First-principles data

r2SCAN run on TiPt2S2Se4, 2D slab, uniaxial strain εxx = -2%, x ∥ shortest lattice vector finished: a = 3.534 Å, b = 18.36 Å, average distance from each atom to its closest neighbor = 2.435 Å, vertical distance between the top and bottom atoms = 3.168 Å, distance from selenium to the closest atom in its first coordination shell = 2.471 Å, maximum first-shell bond length around selenium = 2.667 Å
PBE run on NiSi (space group P63/mmc) finished: ρ_calc = 5.605 g/cm3, average distance from each atom to its closest neighbor = 2.358 Å, a = 3.510 Å, unit-cell parameter c = 4.819 Å, shortest interatomic distance involving Ni = 2.358 Å; vs experimental value: NiSi (Pnma): density 5.93 g/cm³
r2SCAN run on HgBr (space group I4/mmm, No. 139), -1.6% strain applied along the [100] axis finished: reciprocal of the direction-averaged inverse hole effective mass = 0.715 mₑ
mBJ run on Pb3ZrHf2O9 (space group Cmmm) (remark: doubtful) finished: reciprocal of the direction-averaged inverse hole effective mass = 0.629 mₑ
PBEsol run on WGeSi (space group I4mm, No. 107), (100) in-plane biaxial strain of +0.75% finished: unit-cell parameter c = 8.076 Å, ρ_calc = 11.00 g/cm3, average distance from each atom to its closest neighbor = 2.640 Å, distance from tungsten to the closest atom in its first coordination shell = 2.638 Å, maximum first-shell bond length around tungsten = 2.758 Å, out-of-plane strain normal to (100) = -0.419 %
PBEsol run on rock-salt LaP, (001) in-plane biaxial strain of -2.4% finished: energy relative to the unstrained structure = 20.45 meV/atom, mean in-plane normal stress in the tension-positive convention = -5.401 GPa
rev-vdW-DF2 run on Sc2GeTe4 (space group R3m) finished: heat of formation = -0.87 eV per atom
HSE06@PBE run on MoS2, 2D slab, in-plane εxx = εyy = +2.4% finished: electron affinity χ = 4.34 eV
PBEsol run on TaVSe5 (space group I4mm, No. 107), at p = 2 GPa finished: relative volume variation = -4.287 %
PBE run on CdZn2Te3 (space group P3m1), +2% uniaxial strain along [1-100] (remark: without LO-TO splitting) finished: maximum zone-center phonon frequency (no LO-TO splitting) = 176 cm^-1
PBE run on Fe2Co2PdPtMnNi (space group R3m, No. 160), at p = 3 GPa finished: relative volume variation = -1.675 %
PBEsol run on ZnTe (space group P63/mmc), at 1 GPa finished: cell volume per atom = 22.5 Å^3/atom; vs experimental value: ZnTe (F-43m) at ambient pressure: volume 28.22 Å³/atom (diffraction)